Simulation summary

Q: What does PET-OMat-S (machine-learned potential) give for NiNb (Pm$\bar{3}$m, No. 221)?
A: The volume is 14.6 Å³/atom.

Task: estimate the r²SCAN result for NaYO$_2$ (R$\bar{3}$m, No. 166).
Answer: volume 13.7 Å³/atom
Experimentally, NaYO2 (C2/c) has a volume of 13.62 Å³/atom (diffraction).

Task: estimate the r²SCAN result for NaCl-type InAs.
Answer: volume 23.0 Å³/atom
In the lab, InAs (F-43m) shows a volume of 27.79 Å³/atom (diffraction).

Task: estimate the LDA result for MgZnPb (P63/mmc).
Answer: volume 21.0 Å³/atom

Task: estimate the GGA-PBEsol result for PbHg2Te3 (P-3m1).
Answer: volume 28.9 Å³/atom

Task: estimate the r²SCAN result for SrPdPb$_3$ (I4mm, No. 107).
Answer: volume 29.2 Å³/atom

Task: estimate the rev-vdW-DF2 result for VSb3Te8 (R-3m).
Answer: volume 31.4 Å³/atom

Task: estimate the SevenNet-l3i5 (machine-learned potential) result for C4H7I2NTe2 (Cc).
Answer: volume 19.7 Å³/atom

Q: What does GGA-PBEsol give for YSc$_2$InN (P4/mmm, No. 123) ((100) plane strained biaxially by +1.5%)?
A: The volume is 19.1 Å³/atom.

Task: estimate the N12 result for PbCd$_2$Se$_3$ (P3m1, No. 156).
Answer: volume 31.7 Å³/atom

Q: What does r²SCAN give for TaRh (Pmma, No. 51)?
A: The volume is 15.6 Å³/atom.

Q: What does PET-MAD-S 1.6 (machine-learned potential) give for ordered BeHg$_{0.5}$Zn$_{0.5}$Te$_{0.5}$Se$_{1.5}$ (Cm, No. 8)?
A: The volume is 22.9 Å³/atom.

Q: What does r²SCAN give for LiNbO3-type ZnGeO$_3$ (R3c, No. 161) ((11$\bar{2}$0) plane strained biaxially by -1.6%)?
A: The volume is 9.3 Å³/atom.

Task: estimate the PET-OMat-S (machine-learned potential) result for CoPt3 (Pm-3m) (+1% biaxial strain in the (110) plane).
Answer: volume 14.8 Å³/atom
Experiment gives unstrained CoPt3 (Pm-3m) a volume of 14.06 Å³/atom (diffraction).

Task: estimate the GGA-PBEsol result for Sn$_3$Bi$_4$ (P$\bar{4}$3m, No. 215) (at 2 GPa).
Answer: volume 34.5 Å³/atom

Task: estimate the HSE06 result for TlGaF$_6$ (R$\bar{3}$, No. 148).
Answer: volume 14.3 Å³/atom

Q: What does optB88-vdW give for AuH (P6$_3$mc, No. 186)?
A: The volume is 12.9 Å³/atom.

Task: estimate the r2SCAN+D3(BJ) result for CH$_7$F$_5$N$_6$O$_2$S (P$\bar{1}$, No. 2) (at 3 GPa).
Answer: volume 8.4 Å³/atom
In experiments on CH7F5N6O2S (P-1) at ambient pressure, the volume is 10.11 Å³/atom (293 K, diffraction).

Q: What does PET-OMat-S (machine-learned potential) give for Cu$_8$Ge (I4/mmm, No. 139)?
A: The volume is 12.2 Å³/atom.

Q: What does HSEsol give for Y$_2$Ir$_4$InGe$_3$ (P$\bar{4}$m2, No. 115)?
A: The volume is 17.9 Å³/atom.

Task: estimate the GGA-PBEsol result for ordered SnCd$_{0.5}$Hg$_{0.5}$Te$_2$ (P2/m, No. 10).
Answer: volume 29.2 Å³/atom

Q: What does GGA-PBEsol give for Ti2ZnN (P63/mmc) (+1% biaxial strain in the (0001) plane)?
A: The volume is 13.0 Å³/atom.

Task: estimate the optB88-vdW result for NaLaTa$_2$O$_6$ (Fm$\bar{3}$m, No. 225).
Answer: volume 13.0 Å³/atom

Task: estimate the SCAN result for NbRu (P4/nmm, No. 129).
Answer: volume 16.0 Å³/atom
Experimentally, NbRu (P4/mmm) has a volume of 15.88 Å³/atom (diffraction).

Q: What does r²SCAN give for NiRu$_7$ (P$\bar{6}$m2, No. 187)?
A: The volume is 13.2 Å³/atom.

Q: What does GGA-PBEsol give for Ru2Nb2C3 (C2/m) (-1% biaxial strain in the (010) plane)?
A: The volume is 11.5 Å³/atom.

Task: estimate the LDA result for ordered CaSrSi$_{0.5}$Ge$_{0.5}$ (P$\bar{4}$m2, No. 115).
Answer: volume 31.6 Å³/atom

Q: What does MACE-MPA-0 (machine-learned potential) give for Sc$_3$Ti$_5$N$_8$ (R$\bar{3}$m, No. 166) (uniaxially strained by +2% along [1$\bar{1}$00])?
A: The volume is 10.4 Å³/atom.

Task: estimate the GGA-PBEsol result for Mg8SeTe7 (Pmm2) (+4.5% uniaxial strain along [010]).
Answer: volume 32.7 Å³/atom

Q: What does r²SCAN give for Ge$_2$Sb$_2$Te$_3$S$_2$ (Cm, No. 8)?
A: The volume is 29.4 Å³/atom.

Task: estimate the r²SCAN result for AgMnSnSe4 (Imma) (remark: doubtful).
Answer: volume 24.3 Å³/atom

Q: What does LDA+SOC give for CsInCuSe$_2$ (Cmme, No. 67)?
A: The volume is 28.1 Å³/atom.